Simulation summary

DFT-PBEsol run on Cd5Se2Te3 (R3m) finished: calculated bandgap = 0.17 eV [observed: CdSe0.4Te0.6 (alloy): band gap 1.32 eV (minimum of gap versus composition)]
r²SCAN+rVV10 run on manganese zinc telluride (MnZn3Te4) (P-42m), under biaxial strain of +0.8% in the (110) plane finished: calculated bandgap = 1.64 eV
TPSSh run on LiSr2CuBi2 (P-6m2) finished: calculated bandgap = 0.28 eV
HSE06+D3(BJ) run on ZrSnS3Te (P3m1) finished: calculated bandgap = 0.00 eV
DFT-HSE06 run on Ti2AgIn intermetallic (P4/mmm) finished: calculated bandgap = 0.00 eV
r²SCANh run on TlInBi2O8 (C2/m) finished: calculated bandgap = 1.20 eV
DFT-PBEsol run on lead mercury sulfide (PbHgS2) (Pmc21), at the lattice parameters of CdHgS2 finished: calculated bandgap = 0.55 eV
DFT-HSE06 run on calcium molybdenum oxide (Ca2MoO5) (C2) finished: calculated bandgap = 4.55 eV
DFT-HSE06 run on NbPt3 (Pm-3m), +0.5% biaxial strain in the (001) plane finished: calculated bandgap = 0.00 eV
DFT-HSE06 run on HfTi2Zn3 intermetallic (P4/mmm) finished: calculated bandgap = 0.00 eV
PBE0 run on Sn4GeTe5 (R-3m) finished: calculated bandgap = 0.68 eV
optB86b-vdW run on Al4RhNi intermetallic (I4/mmm), at the lattice parameters of Mg4RhNi finished: calculated bandgap = 0.00 eV
HISS run on gamma'-molybdenum monocarbide (P63/mmc) finished: calculated bandgap = 0.00 eV [observed: MoC (NaCl type, Fm-3m): band gap 0 eV (a metal, no gap)]
LDA+SOC run on rubidium sodium magnesium phosphide (RbNaMg2P2) (P4mm) finished: calculated bandgap = 1.23 eV
DFT-HSE06 run on PdSeO3 (P21/m), -0.8% biaxial strain in the (001) plane finished: calculated bandgap = 2.76 eV [observed: PdSeO3 (P21/m): optical gap 2.71 eV (nanostructure, 2 layers, UV-vis absorption)]
DFT-HSE06 run on PdPt2Bi2 (R-3m), +2% biaxial strain in the (0001) plane, other dimensions held finished: calculated bandgap = 0.00 eV
evGW@r²SCAN run on ilmenite-type ZnSnO3 (R-3) finished: calculated bandgap = 4.06 eV [observed: optical gap 3.7 eV (at an unstated temperature, by optical absorption)]
optB86b-vdW run on Fr2AgSbBr2Cl4 (I4/mmm) finished: calculated bandgap = 0.99 eV
TASK run on KGaSe2 (C2/c) finished: calculated bandgap = 3.66 eV
DD-r²SCANH+SOC run on lanthanum scandium indium nitride (LaSc3InN5) (Imm2), at the lattice parameters of YSc3InN5 finished: calculated bandgap = 1.07 eV
revTPSS run on Pd2In3 intermetallic (P-3m1) finished: calculated bandgap = 0.00 eV
DFT-HSE06 run on silver cobalt boride (AgCoB) (P4/nmm), at the lattice parameters of MgCoB finished: calculated bandgap = 0.00 eV
DFT-HSE06 run on Mg2Hg3SeTe4 (R3m) finished: calculated bandgap = 0.45 eV
HISS run on calcium rhodium nitride (CaRhN) (P42/mmc) finished: calculated bandgap = 0.00 eV
DD-RSH-CAM run on NbS2F2 (P-1), at 2 gigapascals finished: calculated bandgap = 3.41 eV
DFT-HSE06 run on HfZr2PbO8 (I-42m) finished: calculated bandgap = 3.58 eV
DD-RSH-CAM run on cesium hexafluorobromate(V) (R-3m) finished: calculated bandgap = 7.70 eV
LDA+SOC run on Mg3ZnS3Se (P3m1) finished: calculated bandgap = 1.88 eV
DFT-HSE06 run on Ga2Al2N3P (P3m1), +2.4% strain along the [1-100] axis, no transverse cell relaxation finished: calculated bandgap = 0.00 eV
PBE0 run on r-boron monosulfide (R-3m) finished: calculated bandgap = 3.67 eV [observed: band gap 3.1 eV (rhombohedral layered r-BS, powder, 300 K, UV-visible absorption spectroscopy)]
DFT-PBEsol run on TiNbGa6 (P4/mmm), on the lattice of TiNbAl6 finished: calculated bandgap = 0.00 eV
HSE12 run on magnesium beryllium zinc sulfide (MgBeZn2S4) (R3m) finished: calculated bandgap = 4.32 eV